| crystal | space group | case | functional | calculated bandgap energy [eV] | experimental value |
|---|---|---|---|---|---|
| trigonal In2NP | P3m1 | (11-20) surface plane, 3.8 Å slab | PBEsol | 1.59 | - |
| ferroelectric sodium nitrite | - | - | LAK | 2.94 | optical gap 3.14 eV (293.15 K, optical absorption edge) |
| monoclinic AlNbO4 (aluminium niobate) | P21 | - | HSE06 | 4.06 | - |
| rock salt barium monoxide | Fm-3m | (001) surface plane, 16.8 Å slab | PBE | 2.09 | bulk BaO (NaCl structure, Fm-3m): band gap 3.98 eV (2 K, direct, at X) |
| orthorhombic AlBN2 | Pmc21 | (010) surface plane, 10.1 Å slab | GLLB-SC | 4.52 | - |
| zinc blende ZnS | - | (110) surface plane, 7.6 Å slab | PBE0@PBE | 4.37 | bulk ZnS (zinc blende, F-43m): band gap 3.68 eV (direct, bulk) |
| orthorhombic Sb2S3 (antimony(III) sulfide) | Pnma | ultrathin sheet, 1-layer slab | PBE0@PBE | 2.44 | bulk Sb2S3 (Pnma): band gap 1.78 eV (298 K, direct) |
| TiZrO4 | P21 | - | GW (G0W0@PBE) | 4.11 | TiZrO4 (alloy, Pbcn): band gap 3.65 eV (diffuse reflectance at room temperature) |
| trigonal MgZn3S2Se2 | P3m1 | - | HSE06@PBE | 2.44 | - |
| tetragonal ZrO2 (zirconium oxide) | P42/nmc | (100) surface plane, 9.0 Å slab | LDA | 2.98 | bulk ZrO2 (tetragonal, P42/nmc): band gap 5.8 eV |
| fluorite cadmium(II) fluoride | Fm-3m | - | PBEsol | 2.92 | band gap 8.0 eV (approximate value) |
| MgSiO3 (magnesium metasilicate) | - | film with its surfaces parallel to the (100) planes, slab thickness of about 10 Å, indexed in the ordered cell, Si atoms nearest the surface replaced with Ge | PBEsol | 2.66 | - |